We ran r2SCAN on B2 RhMg and found that its V/N is 14.8 Å^3/atom. When it is measured, the volume is 14.88 Å³/atom (diffraction).
We ran r2SCAN+rVV10 on zincblende magnesium sulfide and found that its V/N is 22.5 Å^3/atom. When MgS (Fm-3m) is measured, the volume is 17.61 Å³/atom (diffraction).
When ordered Ba₀.₂Sr₀.₈O (R3̄m) is calculated with HSE06, the V/N is 17.9 Å^3/atom.
We ran HSE06 on MgCdGe2N4 (Pc) and found that its V/N is 12.4 Å^3/atom.